First-principles data

cubic CdTe; PET-OMat-S (machine-learned potential); bulk modulus: 34 GPa [expt.: bulk modulus 42 GPa (cubic ZnS type, mean cation polyhedral modulus, equals crystal's by symmetry)]
Co3Pd3Sb2 in P4mm; PET-OMat-S (machine-learned potential) (remark: without LO-TO splitting); highest zone-center phonon frequency: 223 cm⁻¹
LiInS2 in P3m1; PET-MAD-S 1.6 (machine-learned potential); shear modulus (Hill average): 15.52 GPa; Young's modulus (Hill average): 40.88 GPa; elastic constant C11: 70.86 GPa; elastic constant C12: 35.25 GPa; elastic constant C13: 19.56 GPa; elastic constant C33: 53.11 GPa
FeMg<sub>3</sub>S<sub>8</sub> in R-3; DFT-PBEsol; density: 3.172 g/cm³; mean distance to the nearest neighbour: 2.231 Å; lattice constant a: 8.275 Å; lattice constant c: 10.20 Å; mean distance from the Mg site to its 6 nearest neighbours: 2.543 Å
Li<sub>4</sub>Cl<sub>3</sub>Br in Cmmm, -3% strain along the [100] axis, no transverse cell relaxation; PET-OMAD-S (machine-learned potential); lowest optical phonon at the zone centre (negative if imaginary): 95.97 cm⁻¹
Sn<sub>4</sub>S<sub>3</sub>Se in Imm2; rev-vdW-DF2; volume: 24.8 Å³ per atom
Ge<sub>3</sub>Si<sub>3</sub>N<sub>8</sub> in C2, -0.5% uniaxial strain parallel to [100]; PET-MAD-S 1.6 (machine-learned potential); energy relative to the unstrained cell: 0.284 meV/atom; uniaxial stress, positive in tension: -1.765 GPa
B20 CoSi in P2<sub>1</sub>3, (001)-plane biaxial strain: +2.4%; MACE-MPA-0 (machine-learned potential); energy relative to the unstrained cell: 16.07 meV/atom; mean in-plane stress, positive in tension: 9.471 GPa
LiGaSSe in I2<sub>1</sub>2<sub>1</sub>2<sub>1</sub>; DFT-PBEsol; volume: 21.6 Å³ per atom
RbWN2F in P4/mmm; DFT-r2SCAN; lattice constant a: 3.960 Å; lattice constant c: 4.383 Å; density: 7.645 g/cm³; mean distance to the nearest neighbour: 2.186 Å
Sc<sub>4</sub>N<sub>3</sub>F<sub>3</sub> in C2, +1% uniaxial strain parallel to [100]; DFT-PBEsol; lattice constant a: 10.24 Å; lattice constant b: 5.053 Å; lattice constant c: 5.652 Å; density: 3.654 g/cm³; mean distance to the nearest neighbour: 2.072 Å; shortest distance from N to its first shell of neighbours: 2.034 Å
PbTi<sub>2</sub>SnO<sub>6</sub> in P4/mmm; DFT-PBEsol (remark: doubtful); mean electron effective mass: 0.65 electron masses
PbTaCSn in Pmm2; DFT-PBE; formation energy: 0.57 eV per atom
SiO<sub>2</sub> in Ima2; DFT-PBEsol; density: 1.838 g/cm³; mean distance to the nearest neighbour: 1.626 Å; shortest distance from Si to another atom: 1.620 Å [expt.: SiO2 (γ-tridymite (orthorhombic)): density 2.26 g/cm³ (293 K)]
wurtzite ZnO in P6<sub>3</sub>mc, +2.4% uniaxial strain parallel to [0001]; CHGNet 0.3.0 (machine-learned potential) (remark: without LO-TO splitting); highest zone-center phonon frequency: 482 cm⁻¹ [expt.: ZnO (P63mc): highest zone-centre phonon 552 cm⁻¹ (the silent B1 mode, at 10 K, by inelastic neutron scattering, on a single crystal)]
CoAl2 in P-3m1; DFT-PBEsol; net magnetic moment: 0.13 μB per atom
CoAgGaSb in Pmn2<sub>1</sub>; PET-OMat-S (machine-learned potential); lowest optical phonon at the zone centre (negative if imaginary): 19.10 cm⁻¹
Ga<sub>2</sub>CS in R3m, -2% uniaxial strain parallel to [0001]; MS2; mean electron effective mass: 0.32 electron masses
K<sub>2</sub>ClBr in P4/mmm, under 3 GPa; DFT-PBE; lattice constant a: 4.415 Å; lattice constant c: 6.244 Å; density: 2.641 g/cm³; mean distance to the nearest neighbour: 3.122 Å; shortest distance from Br to its first shell of neighbours: 3.122 Å; longest distance from Br to its first shell of neighbours: 3.122 Å
Ge3Si in P-6m2, -1% uniaxial strain along [0001]; Tersoff (force field); volume: 21.8 Å³ per atom
Y<sub>3</sub>CdAlS<sub>7</sub> in P6<sub>3</sub>; DFT-PBEsol; volume: 20.4 Å³ per atom
Ga<sub>2</sub>Al<sub>3</sub>Sb<sub>5</sub> in Imm2, (100)-plane biaxial strain: -1.5%; rSCAN; hole mass (harmonic mean over directions): 0.172 m_e
Na<sub>3</sub>AgO in Pm-3m, (001)-plane biaxial strain: -0.8%; DFT (LDA); calculated smallest direct gap: 0.551 eV
Sc<sub>4</sub>GaN<sub>5</sub> in R3m; DFT-PBEsol (remark: doubtful); mean electron effective mass: 0.31 electron masses